First-principles data

vdW-DF-C09 gives Mg2GeO4 (Fd-3m) a volume of 10 Å³/atom. In the lab, it shows a volume of 10.01 Å³/atom (diffraction).
HSEsol predicts that hexagonal AlBN2 (P-6m2, #187) has a calculated band gap of 3.6 eV.
DFT (PBE) gives trigonal Mn5Sm2Si8 (P-3m1, #164) a formation energy of -0.4 eV/atom.
SevenNet-l3i5 (machine-learned potential) predicts that orthorhombic Zr3HfSe8 (Amm2, #38) (remark: doubtful: it relaxed to a cell whose proportions differ from the given one's by over 8%) has a formation energy of -1.1 eV/atom.
PET-OMat-S (machine-learned potential) predicts that orthorhombic Ta2ZrSi6 (C222, #21) has a formation energy of -0.5 eV/atom.
DFT (PBEsol) gives an ultrathin sheet of indium monoselenide (InSe) (εxx = +4%, other strain components zero, x ∥ shortest lattice vector) a calculated band gap of 1.4 eV.
DFT (PBE) predicts that B2 RuAl (Pm-3m) (+1% biaxial strain in the (111) plane) has a density of states within about 0.2 eV of the Fermi level of 0.807 states/eV per atom, a mean Fermi velocity of 5.472 10⁵ m/s, an energy relative to the unstrained cell of 3.566 meV/atom and a mean in-plane stress, positive in tension of 3.988 GPa.
DFT (PBEsol) gives monoclinic aluminum niobate (C2/m, #12) (strained +1.8% in shear between [001] and [010]) an energy relative to the unstrained cell of 0.813 meV/atom and a shear stress of 1.250 GPa.
DFT (PBEsol) gives trigonal Ti2Si3C5 (P3m1, #156) a volume of 11 Å³/atom.
PBE+U predicts that monoclinic Cr2Li3O5 (Cm, #8) has a formation energy of -2.3 eV/atom.
PET-OMAD-S (machine-learned potential) gives rhombohedral Al2Hf5C3 (R-3m, #166) an elastic constant C44 of 96.86 GPa.
DFT (r2SCAN) gives orthorhombic BiCuSCl2 (Cmcm, #63) a calculated band gap of 0.9 eV. In the lab, it shows a band gap of 1.44 eV (polycrystal, optical transmission).